DFT results

KCdClBr$_2$ (P2$_1$/m) by r²SCAN (remark: doubtful) → harmonic average of the effective mass of holes over crystal directions 3.024 m₀
LaAg$_2$InO$_4$ (P-3m1) by r²SCAN (remark: doubtful) → harmonic average of the effective mass of holes over crystal directions 2.897 m₀
CsOsF6 (R-3) by evGW0@r2SCAN → computed bandgap energy 6.60 eV
SrLa$_2$AlO (P4/mmm) by PBEsol → stiffness matrix element C33 106.0 GPa, stiffness matrix element C44 37.45 GPa, ħω_p (directional average) 3.220 eV, basal-plane Drude plasma energy ħω_p 3.393 eV, c-axis unscreened plasma energy 2.843 eV, ρ × λ (directional average) 22.21 10⁻¹⁶ Ω m²
ordered Cd$_{0.2}$Hg$_{0.4}$Zn$_{0.4}$S (I-4m2) by DSH → computed E$_g$ (direct) 1.914 eV
PdCdAu$_2$ (F222) by HSE06 → computed bandgap energy 0.00 eV
wolframite-type gallium tantalate by HSE06 → computed bandgap energy 5.14 eV; vs experimental value: band gap = 4.61 eV (powder, diffuse reflectance)
barium platinate (Cmcm) by DD-RSH-CAM → computed E$_g$ (direct) 3.177 eV